First-principles data

Crystal & Symmetry & observed & Theory & Remark & net magnetization [μB per atom] \\
\hline
Nd3Te4 & I-43d & - & LDA & 4f moments left out & 0.0 \\
B$_{3}$Cd$_{4}$GdO$_{10}$ & Cm & - & RPBE & in its own antiferromagnetic order & 0.0 \\
CrF3 & R-3c & - & optB86b-vdW & in its own antiferromagnetic order & 0.0 \\
Br$_{2}$Co & P-3m1 & - & r2SCAN+D3 & D3 may have made this false; in its own antiferromagnetic order & 0.0 \\
δ-NTi & - & - & LDA & - & 0.0 \\
monoclinic MoO$_{2}$ & P2$_{1}$/c & - & B3LYP & in its own antiferromagnetic order & 0.0 \\
GaNb4S8 & F-43m & - & vdW-DF3-opt2 & - & 0.0 \\
Co2TiGa & Fm-3m & saturation moment per atom = 0.188 μB (L2_1) & HSE06+D3 & in its own antiferromagnetic order & 0.0 \\
D022 Pd$_{3}$Ta & - & - & HSE06 & - & 0.0 \\
rutile CoF$_{2}$ & - & - & HSEsol & in its own antiferromagnetic order & 0.0 \\
C14 Mn$_{2}$Sc & - & - & PBE+D3 & in its own antiferromagnetic order & 0.0 \\
Heusler MnRh$_{2}$Sn & Fm-3m & saturation moment per atom = 0.775 μB (Heusler, 5 K) & r2SCANh & - & 1.3 \\
hexagonal Fe$_{2}$P & - & saturation moment per atom = 0.9567 μB (hexagonal Fe2P type, magnetisation) & AM05 & in its own antiferromagnetic order & 0.0 \\
cubic perovskite F$_{3}$KMn & Pm-3m & - & HSE06 & in its own antiferromagnetic order & 0.0 \\
CoSb2O6 & P42/mnm & - & HSEsol & in its own antiferromagnetic order & 0.0 \\
Al$_{2}$Co$_{3}$O$_{12}$Si$_{3}$ & Ia-3d & - & PBEsol & in its own antiferromagnetic order & 0.0 \\